cubic BAs (F-43m), +0.8% [001] uniaxial strain; GFN1-xTB (tight binding); cell volume per atom 13.1 A^3/atom [experimental value: unstrained BAs (F-43m): volume 13.63 Å³/atom (diffraction)]
InB2N2P (P3m1); PET-OMat-S (machine-learned potential); cell volume per atom 11.2 A^3/atom
GeC (R-3m); DFT (PBEsol); cell volume per atom 12.3 A^3/atom
CrB-type CaSi (Cmcm); DFT (r2SCAN); cell volume per atom 23.7 A^3/atom [experimental value: volume 24.22 Å³/atom (diffraction)]